DFT results

## layered perovskite Sr2VO4
r2SCAN meta-GGA results
polarization contrast in reflectance at 633 nm: 6 points
imaginary part of the interband dielectric function averaged over 800–2500 nm: 0.1
volume-normalized absorption cross-section of a small spherical particle in water, averaged over λ = 700–1350 nm: 9.4 μm² per μm³
volume-normalized absorption cross-section of a small spherical particle in water, averaged over λ = 400–700 nm: 3.7 μm² per μm³

## ordered CuAlTe0.5Se1.5 [C2]
HSE06 hybrid DFT results
calculated band gap: 2.12 eV

## La2ZnNiO6 [R-3]
r2SCAN+U results
formation energy from the elements: -2.55 eV atom⁻¹

## RbCO2N5 [Cc]
r2SCAN+rVV10 results
average volume per atom: 14.4 Å³/atom
observed: volume = 14.79 Å³/atom (100 K, diffraction)